Simulation summary

We ran LDA on a substitutional Bi impurity at the vanadium site (Bi<sub>V</sub>) in trigonal Sr<sub>3</sub>HfV<sub>2</sub>O<sub>9</sub> (P-3m1) (1 of 4 replaced) and found that its DOS within ~0.4 eV of E<sub>F</sub> is 0.214 states/eV per atom, its degree of spin polarisation around E<sub>F</sub> is 8.58 %, its total magnetic moment per cell is 0.997 μB and its largest atomic spin magnetic moment is 0.454 μB.
When tetragonal CsAuI<sub>3</sub> is calculated with r2SCAN, the cell volume per atom is 42.8 A^3/atom. Measurements on it find a volume of 41.49 Å³/atom (297 K, diffraction).
When tetragonal RbCl<sub>2</sub>F (P4/mmm) is calculated with PET-MAD-S 1.6 (machine-learned potential) (remark: without LO-TO splitting), the maximum zone-center phonon frequency (no LO-TO splitting) is 470 cm-1.
We ran rVV10 on NbWS2Te2 (Cm) and found that its cell volume per atom is 23.4 A^3/atom.
We ran LDA+SOC on tetragonal Ti<sub>2</sub>Te (I4/mmm) and found that its DOS within ~0.2 eV of E<sub>F</sub> is 0.802 states/eV per atom and its mean Fermi velocity ⟨v<sub>F</sub>⟩ is 3.596 10⁵ m/s.
When a slab cut parallel to the (11-20) plane of Sc<sub>2</sub>SnN (thickness t ≈ 10 Å (ordered-cell indices), Y substitution at the outermost Sc sites) is calculated with r2SCAN, the DOS within ~0.2 eV of E<sub>F</sub> is 0.472 states/eV per atom.
We ran EAM (force field) on monoclinic Pt<sub>2</sub>Pd<sub>2</sub>Ni<sub>5</sub> (C2/m) and found that its modulus of rigidity (Hill average) is 53.53 GPa, its VRH Young's modulus is 146.8 GPa, its Hill-averaged Poisson ratio is 0.372, its longitudinal wave velocity of the polycrystalline aggregate is 4.455 km s⁻¹, its S-wave velocity of the polycrystalline material is 2.013 km s⁻¹ and its elastic Debye temperature θ<sub>D</sub> is 291.0 K.
We ran HSE06 on a slab cut parallel to the (10-10) plane of Li<sub>3</sub>YAs<sub>2</sub> (film thickness ~11 Å, plane indexed on the ordered lattice) and found that its calculated lowest direct bandgap is 0.878 eV.
We ran r2SCAN+rVV10 on monoclinic PbCd<sub>3</sub>Se<sub>4</sub> (Pm) (remark: doubtful: it includes the strain energy of another functional's geometry) and found that its E<sub>f</sub> is -0.62 eV atom⁻¹.
We ran PBEsol on monoclinic WMoSiGe<sub>3</sub>(010) (Cm) (8.2 Å thick film) and found that its DOS within ~0.2 eV of E<sub>F</sub> is 0.609 states/eV per atom.
When the (101) surface of Rb2PdI6 (I4/m) (12.7 Å film) is calculated with LDA (remark: doubtful: it includes the strain energy of another functional's geometry), the surface formation energy is 0.15 J/m2.
When a substitutional vanadium impurity at the Ni site in trigonal Ni<sub>2</sub>In<sub>3</sub> (P-3m1) (1 of 12 replaced) is calculated with SevenNet-0 (machine-learned potential), the substitution energy E<sub>sub</sub> is 1.18 eV.
When orthorhombic V<sub>3</sub>W(001) (Cmcm) (4.3 Å thick film) is calculated with r2SCAN, the average nearest-neighbor distance ⟨d<sub>NN</sub>⟩ is 2.436 Å, the slab thickness d between the centres of the outermost atoms is 2.059 Å and the shortest interatomic contact is 2.409 Å.
We ran r2SCAN+rVV10 on tetragonal Sc<sub>4</sub>FeCo<sub>3</sub>(100) (I4/mmm) (6.5 Å thick film) and found that its DOS within ~0.2 eV of E<sub>F</sub> is 0.797 states/eV per atom and its largest atomic spin magnetic moment is 2.676 μB.
We ran PBEsol on the (110) surface of Heusler NbCo2Al (Fm-3m) (4.2 Å film) and found that its WF is 4.44 eV.
When a substitutional C impurity at the O site (CO) in cubic NaPt<sub>3</sub>O<sub>4</sub> (Pm-3n) (1 of 16 replaced) is calculated with r2SCAN+D3(BJ)-ATM, the substitution energy E<sub>sub</sub> is 2.69 eV.